Simulation summary

HSE06+D3 gives Cu2ZnSiTe4 [I-42m] a formation energy of -0.2 eV/atom.
r²SCAN gives Rb2PdF6 [Fm-3m] a density of 4.18 g/cm³, an energy above competing phases of -67 meV/atom and a cohesive energy of 3.55 eV/atom.
r2SCAN+rVV10 gives BaAuGe3 [I4mm] a net magnetic moment of 0.0 μB/atom.
r²SCAN gives La2Mg3Al [P4_332, no. 212] a volume of 26 Å³/atom.
PBE gives LaRe3B2 [P6/mmm, no. 191] a volume of 14 Å³/atom.
Our DFT code (r2SCAN) predicts that beryllium-doped GaP containing 40 mol% GaAs, with a dopant concentration of 10^19.9 cm⁻³, grown at 600 °C and anion share 0.4 has a log10 of the holes per cm³ of 19.90, a log10 of the compensating charge per cm³ of 16.59, a log10 of the solubility per cm³ of 19.77 and a supersaturation of 0.0487 eV.
VASP (PBEsol with hybrid band edges) gives magnesium-doped GaP with a dopant concentration of 10^19.72 cm⁻³, grown at 1000 °C with anion share 0.7 and a hydrogen partial pressure of 10^−2 bar a log10 of the holes per cm³ of 18.83, an acceptor level of 0.0392 eV and a supersaturation of 0.351 eV.
r²SCAN gives RbAcMo2O8 [I-4, no. 82] a formation energy of -2.6 eV/atom.
r²SCAN predicts that the (001) surface of TiPdPt2 [P4/nmm, no. 129] has a surface energy of 1.9 J/m2.
r²SCAN predicts that Nd4Ni2PbSb3 [R3m] has a density of 7.72 g/cm³, an energy above competing phases of 75 meV/atom and a states at Fermi level of 0.32 per eV per atom.
r²SCAN gives Ba2PdAu [P2_1/m, no. 11] a formation energy of -0.7 eV/atom.
r2SCAN+rVV10 predicts that the (321) surface of Ba3Ir4Sn4 [I-43m, no. 217] has a surface energy of 1.1 J/m2.
r²SCAN predicts that KLa2H2S2 [R-3m, no. 166] has a volume of 23 Å³/atom.
r²SCAN predicts that Li2VO2 [P-3m1, no. 164] has a net magnetic moment of 0.0 μB/atom.
r2SCAN+rVV10 predicts that PbZnF6 [R-3, no. 148] has a density-of-states mass of the electrons of 0.64 mₑ, an electron mass in the lightest direction of 0.61 mₑ, an electron mass in the heaviest direction of 0.68 mₑ, an electrons' distance to the next band at their edge of 5.00 eV, a density-of-states mass of the holes of 11.80 mₑ and a hole mass in the lightest direction of 2.26 mₑ.
PBE predicts that the (111) surface of WIr3 [Pm-3m] has a surface energy of 2.3 J/m2.
r²SCAN gives niccolite (NiAs) a volume of 14 Å³/atom. Experiment gives it a volume of 14.07 Å³/atom (diffraction).
r²SCAN predicts that NiBN [P-3m1, no. 164] (remark: the magnetic order is undecided) has a largest atomic moment of 0.82 μB, a magnetisation of 0.33 T, a size of the spin polarisation at Fermi level of 79 % and a lead of parallel spins over the best other order of 0.0 meV per magnetic atom.
r2SCAN+rVV10 gives BaAgScTe3 [Pnma, no. 62] a formation energy of -1.4 eV/atom.
r²SCAN predicts that GdIrSb [Pnma, no. 62] has a largest atomic moment of 7.06 μB, a magnetisation of 0.00 T, a size of the spin polarisation at Fermi level of 0.0 % and a lead of parallel spins over the best other order of -5 meV per magnetic atom.
r²SCAN predicts that ZrFe2Si2 [I4/mmm] has a largest atomic moment of 2.56 μB, a magnetisation of 0.00 T, a size of the spin polarisation at Fermi level of 0.0 % and a lead of parallel spins over the best other order of -14 meV per magnetic atom.
VASP (PBEsol with hybrid band edges) gives B-doped Si with a doping level of 10^20.33 cm⁻³ and a growth temperature of 900 °C a log10 of the holes per cm³ of 20.33, an acceptor level of 0.0274 eV, a log10 of the compensating charge per cm³ of 14.03 and a supersaturation of 0.476 eV.
r2SCAN+rVV10 gives the (13-1) surface of CoIrCl6 [C2/c] (no spin) (remark: may be polar) a surface energy of 0.7 J/m2.
r²SCAN gives Ni7Cd2B7 [Cmcm] a volume of 9 Å³/atom.
VASP (r2SCAN) with the Fermi model predicts that 34 nm of Si with 4×10²⁰ cm⁻³ As on 5×10¹⁸ cm⁻³ B, after 0.075 s at 1150 °C with 2.3 times the interstitials has a drive-in of 7.18 nm, a sheet resistance of 202 Ω/sq, a slope at the junction of 1.41 nm/decade and an active dopant at the surface of 15.9 10¹⁹ cm⁻³.
r²SCAN predicts that DyPtSn [P-62m, no. 189] has a formation energy of -1.2 eV/atom.
PBE gives SrAgGe [Pnma, no. 62] a volume of 25 Å³/atom.
r²SCAN predicts that the (0001) surface of Ti3As4Se2S4 [P-3m1, no. 164] has a surface energy of 0.0 J/m2.
Our DFT code (LDA, rigid bands) gives H|Si6|H at −1.7% strain with 15×10¹² electrons per cm² a Stark shift of the gap of -72 meV.
r²SCAN gives Th4CuAl7 [Fmm2] a computed band gap of 0.0 eV.
PBEsol predicts that ZrNb4Sn2Si [I4/mcm] has a net magnetic moment of 0.0 μB/atom.
HSE06+D3 predicts that ThZnAsN [R-3m, no. 166] has a net magnetic moment of 0.0 μB/atom.